Relaxed structures from a DFT study of C on Zr's site in ZrSiO4 (I41/amd)

They can include metastable forms and reference structures, such as a clean host or a free molecule. Learned potentials proposed many of the starting structures, and made any amorphous part.

A periodic cell (CO168Si42Zr41, charge -2), relaxed in r2SCAN with forces of up to 0.10 eV/Å left:
252
Lattice="-13.2452 0 5.988 -6.6226 -13.2452 0 3.3113 3.3113 14.9701" pbc="T T T"
O -4.401 -8.207 0.361
Si -3.311 -4.961 0.745
O -6.627 -10.497 1.137
O -6.625 -12.929 1.272
O -9.946 -12.825 1.819
O -3.267 -6.161 1.83
O -3.327 -3.738 1.813
Si -6.62 -5.015 2.218
Si -6.625 -11.625 2.25
Zr -3.302 -1.657 2.251
O -5.407 -1.668 2.667
O -1.23 -1.709 2.692
O -7.96 -8.233 2.892
O -5.275 -8.235 2.894
O -12.031 -11.614 3.32
O -7.843 -11.615 3.347
O -7.843 -5.052 3.262
O -5.398 -5.055 3.264
Zr -9.928 -11.575 3.746
Si -6.618 -8.285 3.735
Zr -9.945 -4.993 3.736
Zr -3.294 -4.995 3.741
Si -6.621 -1.677 3.747
O -9.981 -9.526 4.21
O -10.001 -7.031 4.21
O -3.234 -7.032 4.213
O -9.925 -2.887 4.161
O -3.328 -2.89 4.17
O -3.315 -0.447 4.168
O -13.185 -9.507 4.802
O -6.619 -9.507 4.848
O -13.195 -7.048 4.804
O -6.62 -2.912 4.797
O -6.623 -0.46 4.82
O -0.005 -0.453 4.821
O -6.619 -7.067 4.868
Zr -13.242 -11.585 5.237
Zr -6.623 -11.579 5.234
Si -9.941 -8.279 5.238
Zr -13.236 -4.974 5.246
Zr -6.617 -5.016 5.249
Si -9.928 -1.671 5.239
Si -3.317 -1.666 5.236
O -17.744 -11.63 5.655
O -15.318 -11.591 5.677
O -11.157 -11.618 5.674
O -8.713 -11.599 5.679
O -8.702 -4.961 5.659
O -4.533 -4.968 5.665
O -11.149 -4.94 5.675
O -2.09 -4.948 5.687
O -15.22 -8.304 6.236
O -11.142 -8.28 6.343
O -8.716 -8.276 6.314
O -4.516 -8.274 6.323
O -11.143 -1.679 6.315
O -8.706 -1.673 6.309
O -4.535 -1.664 6.313
O -2.1 -1.664 6.314
Si -16.546 -11.599 6.742
Si -9.937 -11.594 6.739
Zr -13.237 -8.286 6.749
Zr -6.62 -8.285 6.724
Si -9.921 -4.96 6.735
Si -3.318 -4.966 6.747
Zr -13.247 -1.661 6.732
Zr -6.627 -1.666 6.738
O -13.227 -10.387 7.164
O -6.623 -10.372 7.178
O -13.237 -6.187 7.165
O -6.614 -6.184 7.185
O -13.25 -3.758 7.158
O -6.611 -3.749 7.173
O -6.622 0.419 7.168
O -0.001 0.431 7.169
O -16.539 -10.394 7.825
O -9.936 -10.375 7.815
O -9.923 -6.179 7.808
O -3.318 -6.178 7.83
O -9.912 -3.747 7.816
O -3.325 -3.745 7.819
O -9.927 0.42 7.809
O -3.314 0.434 7.815
Si -13.245 -11.602 8.236
Zr -16.658 -8.281 8.19
Zr -9.936 -8.271 8.226
Zr -3.315 -8.269 8.244
Si -13.24 -4.97 8.236
Zr -9.941 -1.654 8.238
Zr -3.315 -1.655 8.226
Si 0 1.651 8.239
Si -6.613 -4.963 8.252
O -14.473 -8.281 8.644
O -12.022 -8.276 8.686
O -7.846 -8.27 8.66
O -5.403 -8.276 8.667
O -12.017 -1.707 8.68
O -7.843 -1.657 8.662
O -5.402 -1.651 8.662
O -1.228 -1.646 8.662
O -18.651 -11.612 9.333
O -14.458 -11.607 9.315
O -12.024 -11.595 9.31
O -14.454 -4.953 9.317
O -12.021 -4.967 9.307
O -7.836 -4.958 9.32
O -5.398 -4.958 9.334
O -1.222 1.645 9.31
O 1.219 1.653 9.314
Zr -16.567 -11.571 9.735
Zr -9.935 -11.572 9.723
Si -13.273 -8.276 9.726
Si -6.627 -8.273 9.732
Zr -9.931 -4.963 9.732
Si -13.246 -1.674 9.737
Si -6.624 -1.65 9.731
Si -0.006 -1.646 9.731
Zr -3.314 -4.956 9.772
O -3.313 -2.853 10.138
O -16.501 -9.526 10.205
O -9.93 -9.49 10.158
O -9.933 -7.048 10.155
O -3.314 -7.034 10.207
O -9.929 -2.875 10.167
O -9.935 -0.434 10.156
O -3.316 -0.416 10.163
O -13.26 -9.494 10.809
O -6.651 -9.501 10.794
O -13.26 -7.058 10.81
O -6.618 -7.05 10.801
O -13.244 -2.885 10.824
O -6.626 -2.865 10.806
O -6.615 -0.434 10.808
O -0.007 -0.429 10.807
Zr -13.258 -11.579 11.226
Si -16.54 -8.277 11.231
Si -9.934 -8.266 11.228
Zr -13.252 -4.971 11.24
Si -9.941 -1.647 11.229
Si -3.313 -1.646 11.211
Zr 0.005 1.669 11.231
Si -3.313 -8.289 11.253
Zr -6.623 -4.963 11.252
O -11.166 -4.958 11.647
O -2.096 1.68 11.65
O -17.776 -11.599 11.668
O -15.329 -11.611 11.67
O -8.729 -4.96 11.659
O -4.528 -4.84 11.713
O -2.095 -4.84 11.711
O -4.537 1.687 11.652
O 2.092 1.672 11.661
O -4.567 -8.356 12.268
O -15.332 -8.276 12.331
O -11.162 -8.273 12.292
O -8.719 -8.262 12.302
O -4.522 -1.654 12.302
O -2.103 -1.652 12.301
O -11.158 -1.645 12.304
O -8.722 -1.641 12.303
Zr -13.254 -8.272 12.731
Zr -6.605 -8.274 12.729
Si -9.954 -4.952 12.729
Zr -13.249 -1.652 12.724
Zr -6.645 -1.658 12.721
Zr 0.022 -1.662 12.722
Si -9.933 1.655 12.732
Si -3.316 1.724 12.712
Si -3.31 -5.013 12.788
O -6.648 -10.379 13.146
O -6.63 -6.173 13.135
O -6.677 -3.733 13.134
O -0.015 0.433 13.15
O -13.244 -10.366 13.156
O -13.254 -6.179 13.167
O -13.254 -3.742 13.172
O -6.608 0.438 13.153
O -3.312 -6.358 13.576
O -16.553 -10.369 13.802
O -9.94 -10.33 13.802
O -9.989 -6.18 13.786
O -9.976 -3.724 13.786
O -9.935 0.44 13.81
O -3.316 0.498 13.787
O -3.31 -3.777 13.976
Zr -9.938 -8.243 14.222
Si -13.259 -4.962 14.244
Si -6.678 -4.953 14.226
Zr -9.942 -1.651 14.229
Zr -3.31 -1.515 14.153
Si -6.618 1.659 14.225
Si -0.011 1.653 14.223
Zr -3.314 -8.204 14.32
O -12.031 -8.271 14.646
O -5.441 -8.318 14.633
O -12.031 -1.641 14.65
O -7.84 -1.637 14.639
O -5.394 -1.646 14.637
O -1.228 -1.649 14.639
O -14.467 -8.273 14.662
O -7.866 -8.27 14.657
O -7.96 -4.987 15.213
O -14.482 -4.962 15.317
O -12.043 -4.959 15.317
O -5.531 -4.893 15.326
O 1.204 1.641 15.297
O -7.837 1.659 15.297
O -5.392 1.655 15.291
O -1.24 1.652 15.288
C -3.31 -4.165 15.384
Si -13.244 -8.274 15.728
Si -6.637 -8.286 15.723
Zr -9.937 -4.961 15.74
Si -6.621 -1.644 15.714
Zr -9.934 1.676 15.727
Zr -3.312 1.691 15.741
O -3.311 -2.87 15.945
O -16.558 -9.484 16.126
O -9.956 -7.063 16.148
O -9.941 -2.854 16.141
O -3.31 -0.472 16.128
O -9.933 -0.419 16.149
O -9.945 -9.498 16.153
O -13.216 -9.504 16.785
O -13.251 -7.052 16.796
O -6.64 -7.081 16.805
O -13.249 -2.863 16.792
O -6.661 -2.845 16.797
O -6.61 -0.417 16.777
Si -9.943 -8.276 17.226
Zr -13.239 -4.964 17.244
Zr -6.511 -4.969 17.17
Si -9.931 -1.64 17.217
Zr -6.628 1.662 17.225
O -8.695 -4.962 17.612
O -4.524 1.64 17.636
O -8.718 1.672 17.648
O -11.14 -4.962 17.663
O -15.306 -8.358 18.256
O -11.159 -8.28 18.298
O -11.152 -1.649 18.286
O -8.715 -1.631 18.29
Zr -13.267 -8.278 18.725
Si -9.886 -4.965 18.708
Si -9.935 1.679 18.731
O -13.241 -6.177 19.127
O -13.196 -3.735 19.125
O -6.601 2.859 19.137
O -9.938 0.428 19.772
O -9.935 2.874 19.821
Si -13.189 -4.957 20.216
O -12.029 -1.645 20.625

A periodic cell (CO64Si16Zr15, charge -2), relaxed in r2SCAN with forces of up to 0.53 eV/Å left:
96
Lattice="6.6226 -6.6226 5.988 6.6226 6.6226 5.988 -6.6226 -6.6226 5.988" pbc="T T T"
O -1.224 -1.567 2.648
O 1.219 -1.568 2.656
Si -0.006 -1.616 3.72
Zr 3.36 1.671 3.737
O 3.289 -2.864 4.135
O 3.326 -0.426 4.147
O -0.01 -2.861 4.761
O -0.015 -0.39 4.776
Zr 0 -4.957 5.225
Si 3.295 -1.649 5.235
O 4.517 1.685 5.643
O -2.101 -4.959 5.655
O 2.104 -4.954 5.654
O -4.555 -4.918 5.66
O 4.555 -4.93 5.655
O 2.086 1.663 5.67
O 2.003 -1.631 6.226
O 4.419 -1.685 6.358
Si -3.323 -4.956 6.721
Si 3.327 -4.955 6.721
Zr -0.001 -1.663 6.723
Si 3.317 1.669 6.726
Zr 6.621 4.976 6.709
O 6.624 -6.043 7.101
O -0.001 -3.758 7.121
O 6.628 0.564 7.119
O 0 -6.184 7.161
C 6.754 -2.299 7.18
O 6.617 3.007 7.249
O 6.705 -3.557 7.303
O -3.323 -6.183 7.782
O 3.325 -6.181 7.784
O -3.305 -3.758 7.811
O 3.308 -3.756 7.806
O 3.308 0.466 7.807
O 3.33 2.894 7.792
Zr -3.299 -8.262 8.223
Zr 3.296 -8.261 8.227
Si 0.002 -4.957 8.226
Zr 3.38 -1.644 8.164
Si 6.622 1.702 8.219
Si 6.642 -4.986 8.292
O -1.222 -8.31 8.627
O 1.218 -8.31 8.632
O -1.23 -1.678 8.645
O 1.221 -1.678 8.631
O 7.863 -1.787 8.763
O 5.292 -1.702 8.861
O 7.865 -4.952 9.31
O -1.237 -4.917 9.26
O 1.242 -4.92 9.257
O 5.399 -4.91 9.286
O 5.407 1.67 9.317
O 7.84 1.684 9.314
Si -0.004 -8.305 9.748
Zr 3.27 -4.943 9.724
Si 0.003 -1.705 9.71
Zr 3.327 1.66 9.715
Zr 9.917 1.667 9.71
Si 6.601 -1.655 9.76
O 3.335 -9.488 10.127
O 3.294 -7.049 10.145
O 9.912 -0.415 10.149
O 3.257 -2.884 10.175
O 9.955 -2.876 10.162
O 3.271 -0.398 10.171
O -0.005 -9.649 10.618
O 0 -6.961 10.581
O 0.002 -2.895 10.814
O 0.004 -0.454 10.765
O 6.659 -0.42 10.818
O 6.625 -2.87 10.861
Zr 0.002 -11.589 11.097
Si 3.323 -8.278 11.226
Si 3.298 -1.641 11.207
Si 9.932 -1.642 11.208
Zr 0.004 -5.107 11.283
Zr 6.624 -4.949 11.252
O 2.107 -4.944 11.632
O 4.539 -4.964 11.651
O 4.599 -8.254 12.24
O 8.719 -1.654 12.292
O 2.091 -1.625 12.299
O 4.528 -1.643 12.275
O 11.153 -1.613 12.281
O 2.194 -8.337 12.352
Si 3.309 -4.96 12.71
Zr 6.622 -1.65 12.744
O 6.622 -6.193 13.111
O 6.62 -3.759 13.159
O 3.307 -6.167 13.791
O 3.303 -3.736 13.778
Zr 3.258 -8.273 14.159
Si 6.621 -4.997 14.194
O 5.388 -5.049 15.242
O 7.853 -5.039 15.242

A periodic cell (CO168Si42Zr41, charge -2), relaxed in r2SCAN with forces of up to 0.33 eV/Å left:
252
Lattice="-13.2452 0 5.988 -6.6226 -13.2452 0 3.3113 3.3113 14.9701" pbc="T T T"
O -4.412 -8.344 0.39
Si -3.302 -4.954 0.755
O -6.62 -12.69 1.138
C -6.507 -8.953 1.189
O -6.551 -10.201 1.321
O -9.907 -12.81 1.813
O -3.296 -6.162 1.838
O -3.302 -3.729 1.826
Si -6.606 -11.629 2.325
Si -6.623 -4.933 2.251
Zr -3.318 -1.645 2.254
O -5.389 -1.602 2.696
O -1.21 -1.611 2.663
O -5.368 -8.426 2.798
O -7.952 -8.355 2.887
O -12.037 -11.611 3.322
O -7.844 -11.544 3.324
O -5.404 -4.939 3.35
O -7.837 -4.952 3.353
Zr -9.961 -11.566 3.748
Zr -9.927 -4.976 3.748
Zr -3.324 -4.968 3.749
Si -6.621 -1.633 3.749
Si -6.638 -8.288 3.779
O -10.001 -9.525 4.214
O -9.967 -7.035 4.2
O -3.326 -7.048 4.18
O -9.933 -2.868 4.173
O -3.298 -2.863 4.173
O -3.297 -0.422 4.177
O -13.205 -9.502 4.806
O -13.197 -7.054 4.805
O -6.588 -7.054 4.844
O -6.62 -2.855 4.821
O -6.626 -0.423 4.836
O -0.006 -0.413 4.82
O -6.614 -9.5 4.893
Zr -13.248 -11.578 5.245
Si -9.941 -8.275 5.237
Zr -13.242 -4.975 5.237
Zr -6.621 -4.962 5.238
Si -9.935 -1.65 5.242
Si -3.304 -1.644 5.246
Zr -6.62 -11.565 5.296
O -17.796 -11.557 5.668
O -15.345 -11.59 5.661
O -11.161 -11.61 5.679
O -8.712 -11.589 5.677
O -8.712 -4.959 5.683
O -4.531 -4.951 5.68
O -2.09 -4.96 5.672
O -11.157 -4.944 5.676
O -15.245 -8.264 6.252
O -11.144 -8.269 6.339
O -8.714 -8.273 6.312
O -4.521 -8.286 6.322
O -8.717 -1.652 6.317
O -11.157 -1.648 6.316
O -4.525 -1.647 6.317
O -2.085 -1.649 6.32
Si -16.564 -11.588 6.733
Si -9.935 -11.592 6.744
Zr -13.237 -8.268 6.74
Zr -6.622 -8.267 6.745
Si -9.936 -4.96 6.744
Si -3.31 -4.96 6.747
Zr -6.618 -1.653 6.737
Zr -13.244 -1.644 6.734
O -13.237 -10.37 7.164
O -6.623 -10.372 7.197
O -13.232 -6.167 7.163
O -6.624 -6.18 7.174
O -13.244 -3.719 7.174
O -6.625 -3.738 7.167
O -6.625 0.438 7.171
O 0.002 0.438 7.177
O -16.525 -10.396 7.831
O -9.932 -10.373 7.815
O -9.938 -6.178 7.819
O -3.312 -6.185 7.811
O -9.938 -3.739 7.817
O -3.307 -3.74 7.817
O -9.944 0.429 7.798
O -3.306 0.435 7.816
Si -13.233 -11.586 8.237
Zr -16.615 -8.271 8.183
Zr -9.94 -8.277 8.23
Zr -3.31 -8.279 8.217
Si -6.624 -4.958 8.24
Si -13.245 -4.95 8.235
Zr -9.927 -1.651 8.237
Zr -3.309 -1.659 8.252
Si 0.003 1.65 8.258
O -14.474 -8.273 8.646
O -12.027 -8.276 8.675
O -7.848 -8.274 8.659
O -5.405 -8.284 8.661
O -7.843 -1.653 8.659
O -1.214 -1.653 8.664
O -12.029 -1.609 8.656
O -5.404 -1.65 8.659
O -18.626 -11.585 9.33
O -14.449 -11.594 9.312
O -12.015 -11.584 9.31
O -14.461 -4.952 9.311
O -12.025 -4.954 9.308
O -7.845 -4.96 9.31
O -5.402 -4.96 9.305
O -1.218 1.643 9.322
O 1.226 1.651 9.318
Zr -16.52 -11.575 9.738
Si -13.267 -8.277 9.725
Si -6.629 -8.283 9.73
Zr -9.93 -4.967 9.739
Si -6.623 -1.652 9.734
Si 0.006 -1.654 9.737
Si -13.245 -1.631 9.736
Zr -3.305 1.645 9.745
Zr -3.311 -4.969 9.76
O -3.312 -7.083 10.139
O -3.311 -0.44 10.146
O -16.513 -9.519 10.186
O -9.929 -9.505 10.158
O -9.935 -7.062 10.157
O -9.942 -2.868 10.156
O -3.311 -2.871 10.165
O -9.921 -0.431 10.154
O -13.255 -9.496 10.803
O -6.643 -9.507 10.796
O -13.256 -7.056 10.8
O -6.626 -7.065 10.8
O -13.243 -2.859 10.797
O -6.627 -2.874 10.797
O -6.636 -0.427 10.796
O 0.023 -0.43 10.8
Si -16.554 -8.278 11.222
Si -9.936 -8.284 11.226
Si -3.312 -8.312 11.189
Zr -13.251 -4.964 11.223
Zr -6.605 -4.963 11.24
Si -9.928 -1.649 11.23
Si -3.309 -1.65 11.247
Zr -6.608 1.652 11.236
Zr 0.003 1.65 11.244
O -11.163 -4.97 11.642
O -4.528 -5.007 11.633
O -2.092 -5.008 11.628
O -17.771 -11.602 11.664
O -15.326 -11.606 11.656
O -8.727 -4.967 11.653
O -4.522 1.637 11.66
O -2.088 1.634 11.664
O 2.1 1.655 11.655
O -4.543 -8.367 12.247
O -15.333 -8.263 12.301
O -11.158 -8.287 12.293
O -8.716 -8.28 12.299
O -8.714 -1.658 12.304
O -11.158 -1.639 12.292
O -4.56 -1.609 12.267
O -2.059 -1.606 12.266
Zr -13.246 -8.275 12.72
Zr -6.629 -8.265 12.716
Si -9.948 -4.973 12.725
Zr -13.243 -1.655 12.732
Zr -6.599 -1.661 12.732
Zr -0.02 -1.661 12.737
Si -9.924 1.645 12.726
Si -3.306 1.615 12.746
Si -3.308 -4.993 12.752
O -13.241 -10.367 13.149
O -13.245 -6.183 13.146
O -6.643 -6.188 13.131
O -6.626 -3.754 13.136
O -13.243 -3.745 13.145
O -6.631 0.445 13.147
O -6.616 -10.36 13.155
O 0.025 0.448 13.153
O -3.305 -6.338 13.624
O -3.303 -3.653 13.589
O -16.546 -10.377 13.787
O -9.93 -10.374 13.781
O -9.971 -6.202 13.782
O -9.981 -3.743 13.781
O -9.93 0.428 13.801
O -3.307 0.415 13.83
Zr -3.31 -8.267 14.097
Zr -9.932 -8.285 14.221
Si -13.249 -4.965 14.222
Si -6.651 -4.972 14.231
Zr -9.929 -1.67 14.224
Si -6.62 1.658 14.223
Si 0.01 1.664 14.227
Zr -3.309 -1.803 14.302
O -14.461 -8.283 14.64
O -12.025 -8.279 14.637
O -7.827 -8.282 14.639
O -12.027 -1.653 14.642
O -5.429 -1.63 14.636
O -1.189 -1.621 14.638
O -5.377 -8.24 14.651
O -7.856 -1.652 14.658
O -7.948 -4.955 15.214
O -14.473 -4.963 15.284
O -12.037 -4.968 15.299
O -7.842 1.657 15.292
O -5.406 1.67 15.298
O -1.203 1.671 15.303
O 1.236 1.67 15.294
O -5.523 -5.003 15.352
Si -13.242 -8.281 15.712
Si -6.609 -8.273 15.716
Zr -9.941 -4.969 15.728
Si -6.627 -1.644 15.723
Zr -9.926 1.642 15.713
Zr -3.308 1.646 15.712
O -16.555 -9.52 16.101
O -9.933 -9.493 16.133
O -9.941 -7.065 16.142
O -9.949 -2.87 16.143
O -3.303 -2.764 16.123
O -9.941 -0.437 16.148
O -3.313 -0.319 16.253
O -13.232 -9.499 16.784
O -13.245 -7.064 16.784
O -6.653 -7.08 16.811
O -13.238 -2.876 16.789
O -6.646 -2.845 16.81
O -6.618 -0.418 16.792
Si -9.939 -8.283 17.212
Zr -13.257 -4.965 17.226
Zr -6.551 -4.955 17.156
Si -9.94 -1.657 17.221
Zr -6.61 1.658 17.22
O -8.702 -4.967 17.613
O -8.709 1.65 17.639
O -11.149 -4.967 17.657
O -4.538 1.706 17.664
O -15.327 -8.366 18.235
O -11.156 -8.28 18.288
O -11.155 -1.658 18.296
O -8.719 -1.637 18.291
Zr -13.241 -8.268 18.701
Si -9.902 -4.967 18.703
Si -9.926 1.643 18.712
O -13.224 -6.192 19.122
O -13.251 -3.755 19.137
O -6.632 2.887 19.149
O -9.929 0.434 19.795
O -9.926 2.86 19.787
Si -13.219 -4.979 20.219
O -12.006 -1.653 20.65

A periodic cell (CO64Si16Zr15, charge -3, atomic moments summing to 0.6 μB), relaxed in r2SCAN with forces of up to 0.28 eV/Å left:
96
Lattice="6.6226 -6.6226 5.988 6.6226 6.6226 5.988 -6.6226 -6.6226 5.988" pbc="T T T"
O -1.227 -1.611 2.682
O 1.227 -1.611 2.683
Si 0 -1.634 3.742
Zr 3.349 1.675 3.749
O 3.307 -2.868 4.156
O 3.331 -0.429 4.165
O 0 -2.869 4.79
O 0 -0.388 4.773
Zr -0.001 -4.97 5.248
Si 3.301 -1.654 5.256
O -2.103 -4.955 5.677
O 2.103 -4.955 5.676
O -4.549 -4.93 5.672
O 4.549 -4.929 5.672
O 2.085 1.664 5.67
O 4.516 1.663 5.665
O 2.002 -1.631 6.235
O 4.417 -1.693 6.389
Si -3.328 -4.955 6.74
Si 3.328 -4.955 6.739
Zr 0 -1.66 6.739
Si 3.309 1.662 6.739
Zr 6.623 4.944 6.727
O 6.623 -6.172 7.146
O 0 -3.76 7.147
O 6.624 -3.773 7.109
C 6.624 -2.443 7.143
O 6.622 0.534 7.139
O 0 -6.182 7.183
O 6.623 2.971 7.26
O -3.329 -6.187 7.796
O 3.328 -6.186 7.796
O -3.307 -3.759 7.83
O 3.307 -3.76 7.83
O 3.294 0.462 7.821
O 3.315 2.886 7.803
Zr -3.298 -8.271 8.239
Zr 3.298 -8.271 8.24
Si 0 -4.959 8.249
Zr 3.385 -1.64 8.198
Si 6.622 1.673 8.24
Si 6.623 -5.026 8.261
O -1.221 -8.296 8.619
O 1.222 -8.296 8.619
O -1.221 -1.683 8.647
O 1.222 -1.683 8.647
O 5.206 -1.566 9.005
O 8.04 -1.565 9.007
O -1.242 -4.931 9.278
O 1.242 -4.931 9.277
O 5.394 -4.938 9.289
O 7.852 -4.937 9.29
O 5.403 1.663 9.333
O 7.842 1.663 9.334
Si 0 -8.313 9.737
Zr 3.274 -4.948 9.739
Si 0 -1.714 9.723
Si 6.623 -1.616 9.73
Zr 3.315 1.654 9.732
Zr 9.93 1.654 9.731
O 3.316 -9.492 10.143
O 3.293 -7.052 10.154
O 3.233 -2.891 10.196
O 10.014 -2.89 10.196
O 3.192 -0.384 10.218
O 10.055 -0.383 10.218
O 0 -9.676 10.557
O 0.001 -6.976 10.586
O -0.001 -2.917 10.819
O 6.622 -2.871 10.822
O 0 -0.475 10.787
O 6.622 -0.409 10.873
Zr 0 -11.591 11.134
Si 3.323 -8.277 11.243
Zr 6.622 -4.936 11.233
Si 3.287 -1.644 11.223
Si 9.959 -1.644 11.222
Zr 0 -5.13 11.307
O 2.106 -4.96 11.653
O 4.538 -4.959 11.659
O 4.622 -8.254 12.223
O 2.09 -1.655 12.328
O 11.155 -1.655 12.328
O 4.52 -1.646 12.283
O 8.725 -1.647 12.283
O 2.206 -8.316 12.376
Si 3.313 -4.961 12.727
Zr 6.622 -1.644 12.718
O 6.623 -6.183 13.11
O 6.623 -3.754 13.153
O 3.328 -6.161 13.809
O 3.308 -3.736 13.791
Zr 3.238 -8.263 14.186
Si 6.623 -4.989 14.2
O 5.388 -5.048 15.243
O 7.858 -5.047 15.243
